Computed values

r²SCAN predicts that Ca2ScAsO6 (#12) has an electronic permittivity of 4.00, a lowest optical vibration at Γ of 69 cm⁻¹, a highest vibration at Γ, with the longitudinal shift of 805 cm⁻¹ and a mean frequency of the polar vibrations of 205 cm⁻¹.
r²SCAN gives CaSc2O4 (#227) an electronic permittivity of 3.78, a lowest optical vibration at Γ of 158 cm⁻¹ and a highest vibration at Γ, with the longitudinal shift of 672 cm⁻¹.
r²SCAN gives LiBeSi2P (P3m1) an electronic permittivity of 11.67, a lowest optical vibration at Γ of 159 cm⁻¹, a highest vibration at Γ, with the longitudinal shift of 583 cm⁻¹ and a polar coupling factor 1/ε∞ − 1/ε0 of 0.0137.
r²SCAN predicts that K6HgSe4 (#186) has an electronic permittivity of 3.86.
r²SCAN predicts that Pb2ZnTeO6 (#148) has an electronic permittivity of 5.48, a lowest optical vibration at Γ of -36 cm⁻¹ and a highest vibration at Γ, with the longitudinal shift of 711 cm⁻¹.
r²SCAN gives K4Te3 (#166) an electronic permittivity of 4.24.
r²SCAN gives CsKLiGaF6 (#216) an electronic permittivity of 2.22, a lowest optical vibration at Γ of 101 cm⁻¹, a highest vibration at Γ, with the longitudinal shift of 493 cm⁻¹ and a mean frequency of the polar vibrations of 118 cm⁻¹.
r²SCAN predicts that CaCd(SeCN)4 (I-4) has an electronic permittivity of 3.39, a lowest optical vibration at Γ of -31 cm⁻¹ and a highest vibration at Γ, with the longitudinal shift of 2166 cm⁻¹.
r²SCAN gives Pb3MgNb2O9 (#12) an electronic permittivity of 6.25, a lowest optical vibration at Γ of -107 cm⁻¹ and a highest vibration at Γ, with the longitudinal shift of 832 cm⁻¹. As measured, Pb3MgNb2O9 (cubic perovskite (average), B-site disordered relaxor, Pm-3m) has an electronic permittivity of 5.83 (single crystal, fit of IR reflectivity).
r²SCAN gives Cs2PdCl4 (#123) an electronic permittivity of 2.61.
r²SCAN gives Pb5I2F8 (R3m) an electronic permittivity of 4.42.
r²SCAN gives Ba2AcN2I (#7) an electronic permittivity of 6.16, a lowest optical vibration at Γ of 30 cm⁻¹, a highest vibration at Γ, with the longitudinal shift of 434 cm⁻¹ and a mean frequency of the polar vibrations of 70 cm⁻¹.
r²SCAN gives Cs2TlBiF6 (#225) an electronic permittivity of 2.74, a lowest optical vibration at Γ of -71 cm⁻¹ and a highest vibration at Γ, with the longitudinal shift of 457 cm⁻¹.
r²SCAN gives RbTaO3 (#160) an electronic permittivity of 4.79, a lowest optical vibration at Γ of 135 cm⁻¹, a highest vibration at Γ, with the longitudinal shift of 744 cm⁻¹ and a mean frequency of the polar vibrations of 169 cm⁻¹.
r²SCAN predicts that SrHfN2 (#129) has an electronic permittivity of 5.98, a lowest optical vibration at Γ of 78 cm⁻¹, a highest vibration at Γ, with the longitudinal shift of 775 cm⁻¹ and a mean frequency of the polar vibrations of 106 cm⁻¹.
r²SCAN predicts that TlBiCl4 (#13) has an electronic permittivity of 3.91.